1. In3Cu2Sc (P6/mmm): r2SCAN mass density 7.228 g/cc, average distance from each atom to its closest neighbor 2.771 Å, a 5.727 Å, cell length c 4.178 Å, mean distance d_avg of the 8 nearest atoms from the In site 2.764 Å
2. HfIr3 (Pm-3m): PET-OMat-S (machine-learned potential) cell volume per atom 15.6 Å3/atom; vs experiment: volume = 15.23 Å³/atom (diffraction)
3. ordered In0.5Ga0.5 (P4/mmm), in the unit cell of InSn: AM05 (remark: doubtful) average vF 12.24 10⁵ m/s
4. PdAgH3 (P63/mmc), in the unit cell of KPdH3: PBEsol (remark: without LO-TO splitting) highest optical phonon frequency at Γ 1405 1/cm
5. Al4S4TeSe (Cm), -1.5% biaxial strain in the (100) plane: r2SCAN+D3(BJ) E_strained − E_unstrained 5.055 meV per atom, average in-plane normal stress (+ tensile, − compressive) -2.420 GPa
6. MgZrIrCu (F-43m): WC average DOS within approximately ±0.2 eV of the Fermi level 0.666 states/eV per atom, average vF 4.128 10⁵ m/s
7. SnCd2Se2Te (C2/m): HSE12s cell volume per atom 26.1 Å3/atom
8. BiLaNa2S4 (P2/m), uniaxial strain ε = +1% along [100]: PBEsol cell volume per atom 24.3 Å3/atom
9. CdMgS2 (Pmn21): CHGNet 0.3.0+D3(BJ) (machine-learned potential) cell volume per atom 23.7 Å3/atom
10. tantalum diarsenide (P-1): PET-OMAD-S (machine-learned potential) cell volume per atom 17.7 Å3/atom
11. TaNb3Ni4Ga4 (P-43m): SevenNet-l3i5 (machine-learned potential) Hill shear modulus 25.56 GPa, Hill Young's modulus EH 73.08 GPa, maximum phonon frequency at Γ (simulation cell) 255.0 1/cm, TaNiGa–NbNiGa mixing energy (F-43m endmembers as reference) -1.608 meV per atom, Poisson's ratio (Voigt–Reuss–Hill average) 0.429, longitudinal sound speed in the polycrystalline material 4.915 km/s
12. monoclinic barium bismuthate (C2/m): r2SCAN a 10.64 Å, unit cell dimension b 6.150 Å, cell length c 6.207 Å, mass density 7.903 g/cc, average distance from each atom to its closest neighbor 2.259 Å, β (conventional cell) 125.3 deg; vs experiment: a = 4.354 Å (perovskite, pseudo-cubic cell parameter of monoclinic crystal, powder x-ray diffraction, on the paper's own axes); BaBiO3 (orthorhombic): density = 7.88 g/cm³
13. strontium trisulfide (P-421m): r2SCAN effective mass of electrons 0.66 mₑ
14. KAlTe2 (C2/c): r2SCAN mass density 3.581 g/cc, average distance from each atom to its closest neighbor 2.856 Å, a 9.096 Å, unit cell dimension b 11.46 Å, cell length c 6.747 Å, β (conventional cell) 122.0 deg
15. LaPtSi (I41md), -0.5% biaxial strain in the (001) plane: PET-OMat-S (machine-learned potential) cell volume per atom 22.3 Å3/atom
16. Al2CdMg3Ca6 (I4mm): r2SCAN enthalpy of formation -0.17 eV atom⁻¹